Computed values

PET-OMat-S+D3(BJ) (machine-learned potential) predicts that B3Ga2InN6 (P-62m) has a cell volume per atom of 13.7 Å^3/atom.

PBEsol gives CoNi4Al5 (P3m1) (at 4 GPa) a cell volume per atom of 12.1 Å^3/atom.

PBEsol predicts that GaNi6Si (P4/mmm) has a cell volume per atom of 10.7 Å^3/atom.

PET-OMat-S (machine-learned potential) gives AuBi4Pd5 (Immm) (under 6 GPa) a cell volume per atom of 20.6 Å^3/atom.

PBEsol predicts that K2VBr6 (Fm-3m) (spins alternating (001) planes) has a cell volume per atom of 29.2 Å^3/atom.

PET-OMAD-S (machine-learned potential) predicts that InSr (R-3m) (relaxed from R-3m) has a cell volume per atom of 35.2 Å^3/atom.

r2SCAN gives Ti9Mn3CN2 (P-3m1) a cell volume per atom of 14.2 Å^3/atom.

PBEsol predicts that BaScAuTe3 (Cmcm) (-2.4% biaxial strain in the (001) plane) has a cell volume per atom of 28.1 Å^3/atom.

Experimentally, unstrained GeO2 (P42/mnm) has a volume of 9.20 Å³/atom (diffraction). MACE-MPA-0+D3(BJ) (machine-learned potential) gives α-cristobalite GeO2 (P4_12_12) ((100)-plane biaxial strain: +1.6%) a cell volume per atom of 15.3 Å^3/atom.

In the lab, Pb2MoO5 (C2/m) shows a volume of 16.98 Å³/atom (diffraction). MACE-MPA-0+D3(BJ) (machine-learned potential) gives Pb2MoO5 (I4mm) a cell volume per atom of 19.0 Å^3/atom.

SG4 predicts that Al2As3Ga4Sb3 (P3m1) has a cell volume per atom of 25.6 Å^3/atom.

PBEsol gives PbCd2ZnSe4 (Cm) a cell volume per atom of 28.2 Å^3/atom.

Stillinger-Weber (force field) predicts that Cd3ZnS2Te2 (R3m) has a cell volume per atom of 27.8 Å^3/atom.

MS-PBEl gives Ni2Sb2Zr (I4/mmm) a cell volume per atom of 18.0 Å^3/atom.

PBEsol gives Pb4ZnSe4Te (P3m1) a cell volume per atom of 28.9 Å^3/atom.

r2SCAN predicts that AlLaO6Ru2 (R3) has a cell volume per atom of 11.1 Å^3/atom.